Q: What does HSE give for ordered Sn<sub>0.125</sub>Ge<sub>0.125</sub>Si<sub>0.75</sub> [R3m, #160]?
A: The calculated energy band gap is 0.8 eV.

Q: What does PET-OMat-S (machine-learned potential) give for GaAuS<sub>2</sub> [P-3m1, #164] (remark: without LO-TO splitting)?
A: The highest Γ-point phonon frequency is 228 1/cm.

Q: What does GGA-PBE give for MgZn7O8 [Pm]?
A: The unit cell dimension a is 7.766 Å, the b-axis length is 3.293 Å, the lattice constant c is 7.766 Å, the D<sub>calc</sub> is 5.115 g/cm3, the ⟨d<sub>NN</sub>⟩ is 1.998 Å and the angle β between the conventional lattice vectors a and c is 94.19 degrees.

Q: What does PBE+SOC give for WTiO<sub>5</sub> [I4mm, #107] (at p = 20 GPa)?
A: The average volume per atom is 15 Å3/atom.

Task: estimate the SCAN result for Mo2S3Se [Pm].
Answer: calculated E<sub>g</sub> (direct) 1.597 eV

Task: estimate the SevenNet-l3i5 (machine-learned potential) result for RuFeCr<sub>2</sub>N [P4/mmm, #123].
Answer: C<sub>44</sub> 18.67 GPa

Task: estimate the GGA-PBEsol result for NiPdCoFe<sub>3</sub> [Amm2, #38].
Answer: maximum distance from Pd to its first-shell neighbors 2.595 Å

Task: estimate the EAM (force field) result for NiAgCo<sub>6</sub> [P-6m2, #187].
Answer: bulk modulus B<sub>0</sub> 164 GPa

Task: estimate the PBE+D3(BJ) result for InTe [P-6m2, #187] (at p = 1.5 GPa).
Answer: average volume per atom 33 Å3/atom
In the lab, InTe (Fm-3m) at ambient pressure shows a volume of 29.22 Å³/atom (diffraction).

Task: estimate the HSE06@PBE result for ZrSe<sub>2</sub> [P4<sub>2</sub>/nmc, #137].
Answer: calculated E<sub>g</sub> (direct) 1.490 eV
In the lab, ZrSe2 (P-3m1) shows a smallest direct gap of 1.61 eV.

Task: estimate the SevenNet-l3i5 (machine-learned potential) result for hcp Ag.
Answer: lowest optical-branch frequency at the BZ center (negative for an imaginary mode) 63.44 1/cm

Q: What does PET-OMat-S (machine-learned potential) give for NiRu<sub>3</sub>Si<sub>4</sub> [Pm, #6] (ε<sub>biax</sub> = -1.2% in the (100) plane)?
A: The average volume per atom is 13 Å3/atom.

Q: What does GGA-PBE give for ZrGe2O6 [C222]?
A: The m<sub>e</sub>* is 0.89 m_e.

Q: What does PBEsol+D3(BJ) give for trigonal Te [P3121] (+2% biaxial strain in the (0001) plane)?
A: The E<sub>strain</sub> is 4.442 meV atom⁻¹ and the mean in-plane normal stress in the tension-positive convention is 1.069 GPa.

Q: What does HSE give for ordered Rb<sub>0.5</sub>Li<sub>0.5</sub>Ta<sub>0.5</sub>Nb<sub>0.5</sub>O<sub>3</sub> [R3m, #160]?
A: The calculated E<sub>g</sub> (direct) is 3.962 eV.

Task: estimate the PBE0@PBE result for LuYO<sub>3</sub> [P6<sub>3</sub>/mmc, #194] (-3.6% strain along [0001], no Poisson relaxation).
Answer: calculated energy band gap 5.8 eV

Q: What does MACE-MPA-0 (machine-learned potential) give for Er [P6<sub>3</sub>/mmc, #194] (remark: not the ground state)?
A: The lowest optical-branch frequency at the BZ center (negative for an imaginary mode) is 61.95 1/cm.

Task: estimate the GGA-PBE result for ordered Sn<sub>2</sub>Si<sub>0.5</sub>Ge<sub>0.5</sub>P<sub>4</sub> [Pm, #6].
Answer: average volume per atom 26 Å3/atom

Task: estimate the r²SCAN result for RuCuAl4 [I422].
Answer: density of states N(E) averaged over approximately E<sub>F</sub> ± 0.2 eV 0.475 states/eV per atom

Q: What does DFT-LDA give for Ni<sub>3</sub>Co<sub>2</sub>Fe [P2/m, #10] (ε<sub>biax</sub> = +0.5% in the (001) plane)?
A: The maximum distance from Co to its first-shell neighbors is 2.462 Å and the out-of-plane strain normal to (001) is -0.281 %.

Q: What does DFT-LDA give for W7Co [C2/m] (remark: not the ground state)?
A: The density of states N(E) averaged over approximately E<sub>F</sub> ± 0.2 eV is 0.828 states/eV per atom, the electron spin polarization in an energy window around E<sub>F</sub> is -14.90 % and the highest spin moment of any atom is 1.115 μ_B.

Task: estimate the GGA-PBEsol result for ThCu2H2 [P6/mmm].
Answer: average volume per atom 12 Å3/atom

Task: estimate the GGA-PBEsol result for ordered MgCuSi<sub>0.5</sub>Ge<sub>0.5</sub>O<sub>4</sub> [Imm2, #44] ((100) in-plane biaxial strain of +3.6%, no out-of-plane cell relaxation).
Answer: calculated energy band gap 0.0 eV

Q: What does GGA-PBE give for SnGe<sub>4</sub>Si<sub>7</sub> [Cm, #8]?
A: The average volume per atom is 23 Å3/atom.

Task: estimate the PET-OMat-S (machine-learned potential) result for Sn<sub>2</sub>GeSeTe<sub>2</sub> [P-3m1, #164] (applied [0001]–[1-100] shear of +2.4%).
Answer: E<sub>strain</sub> 2.233 meV atom⁻¹ and shearing stress 1.020 GPa

Task: estimate the GLLB-SC result for AlGa<sub>2</sub>Sb<sub>3</sub> [P3m1, #156].
Answer: calculated energy band gap 0.6 eV

Task: estimate the GGA-PBEsol result for ordered Ge<sub>0.25</sub>Si<sub>0.75</sub> [P-3m1, #164].
Answer: average volume per atom 21 Å3/atom

Q: What does rev-vdW-DF2 give for Sb<sub>2</sub>RuCoO<sub>6</sub> [P4mm, #99] (at p = 2 GPa)?
A: The density of states N(E) averaged over approximately E<sub>F</sub> ± 0.2 eV is 0.536 states/eV per atom, the electron spin polarization in an energy window around E<sub>F</sub> is -36.48 % and the highest spin moment of any atom is 1.959 μ_B.

Q: What does PBE+U give for AlCoAgF<sub>6</sub> [P321, #150]?
A: The E<sub>f</sub> is -2.7 eV/atom.

Task: estimate the PET-OMat-S (machine-learned potential) result for Ni<sub>3</sub>Ru<sub>3</sub>Sc<sub>2</sub>C<sub>2</sub> [P-4m2, #115].
Answer: average volume per atom 13 Å3/atom

Q: What does PBE0 give for pyrochlore Sn<sub>2</sub>Lu<sub>2</sub>O<sub>7</sub>?
A: The calculated energy band gap is 5.1 eV.

Task: estimate the GGA-PBEsol result for ordered Hf<sub>0.5</sub>Zr<sub>0.25</sub>Ti<sub>0.25</sub>N [Cmmm, #65] (at p = 4 GPa).
Answer: density of states N(E) averaged over approximately E<sub>F</sub> ± 0.2 eV 0.343 states/eV per atom